tetragonal ordered In₀.₅Al₀.₅P (space group P4̄m2), (100) in-plane biaxial strain of +2.4%, no out-of-plane cell relaxation / B3PW91 / computed direct band gap: 2.510 eV; vs experiment: In0.5Al0.5P (alloy, F-43m): smallest direct gap = 2.61 eV (film, 6e+17 carriers per cm³, p-type cladding layer in laser structure, photoreflectance)
α-MgH2 (space group P42/mnm) / GW (G₀W₀@LDA) / computed direct band gap: 6.470 eV
tetragonal AlGa₂BN₄ (space group P4̄2m), +1.5% isotropic strain within the (001) plane / PBEsol / computed direct band gap: 2.821 eV
cubic tripotassium bismuthide (space group Fm3̄m) / PBEsol / computed direct band gap: 0.256 eV
w-boron nitride (space group P6₃mc), +2% isotropic strain within the (101̄0) plane / GW (G₀W₀@PBE) / computed direct band gap: 9.993 eV; vs experiment: BN (hexagonal (layered), P63/mmc): smallest direct gap = 6.42 eV (film, 300 K, photocurrent excitation spectroscopy)
CuPt-ordered GaAlAs2 (space group R3m) / GW (G₀W₀@PBE) / computed direct band gap: 1.746 eV
ZnAl2Se4 (space group Fd-3m) / rSCAN / computed direct band gap: 2.156 eV; vs experiment: ZnAl2Se4 (I-4): band gap = 3.52 eV (13 K, optical energy gap)
NaCl-type barium monosulfide / PBE0@PBE / computed direct band gap: 3.867 eV; vs experiment: smallest direct gap = 3.94 eV (NaCl structure, 2 K, at X)